Calculated properties

Compound & Space group & System & Functional & Remark & Result & expt. \\
\hline
Hf5Nb3 & Pm & - & GGA-PBEsol & doubtful: it includes the strain energy of another functional's geometry & enthalpy of formation 0.17 eV per atom & - \\
AuCl & - & two-dimensional crystal, +0.5% biaxial strain in its plane & PBE+D3 & - & me* 2.57 m_e & - \\
orthorhombic NbWMo2S8 & No. 25 & -3% uniaxial strain along [100], other dimensions held & PBE+D3(BJ) & doubtful & N(E) within ~0.4 eV of EF 0.235 states/eV per atom & - \\
MoSb2 & Pnnm & -1.6% biaxial strain in the (001) plane & GGA-PBEsol & - & average volume per atom 22.4 Å³/atom & - \\
monoclinic GeSi2O6 & No. 5 & +2.4% biaxial strain in the (010) plane & LDA & - & average volume per atom 12.1 Å³/atom & - \\
monoclinic ZrSiO4 & No. 14 & - & MACE-MPA-0 (machine-learned potential) & - & average volume per atom 10.4 Å³/atom & ZrSiO4 (I41/amd): volume = 10.95 Å³/atom (diffraction) \\
AlB2N2P & P3m1 & - & rev-vdW-DF2 & - & average volume per atom 9.2 Å³/atom & - \\
trigonal ordered PbS0.5Se0.5 & No. 164 & - & GLLB-SC & - & me* 0.29 m_e & - \\
orthorhombic ordered Si0.25Sn0.5Ge0.25O2 & No. 35 & - & LDA+U & - & me* 0.22 m_e & - \\
orthorhombic IrRhAl & No. 47 & - & r²SCAN & - & average vF 4.199 10⁵ m/s & - \\
rhombohedral YSc2In2N5 & No. 166 & +0.8% biaxial strain in the (0001) plane & GGA-PBEsol & - & calculated min. direct gap 1.177 eV & - \\
trigonal InGa4AlAs6 & No. 156 & - & MACE-MPA-0 (machine-learned potential) & - & enthalpy of formation -0.34 eV per atom & - \\
orthorhombic MgScYO4 & No. 39 & - & GGA-PBE & - & average volume per atom 12.3 Å³/atom & - \\
orthorhombic ordered In0.75Al0.25P0.75Sb0.25 & No. 38 & - & LDA & - & average volume per atom 25.6 Å³/atom & - \\
Ba2AuInCl8 & P4mm & at 1 GPa & PBE+D3(BJ) & - & a-axis lattice constant 4.991 Å; c-axis lattice parameter 13.30 Å; density 4.361 g/cc; mean distance to the closest neighbouring atom 2.704 Å; shortest Ba–X distance (X in the first shell) 2.972 Å; maximum first-shell bond length around barium 3.549 Å & - \\
orthorhombic tridymite (SiO2) & No. 20 & +1% uniaxial strain along [100], other dimensions held & MACE-MPA-0 (machine-learned potential) & - & strain energy per atom 0.347 meV atom⁻¹; σ (uniaxial, tension positive) 0.706 GPa & - \\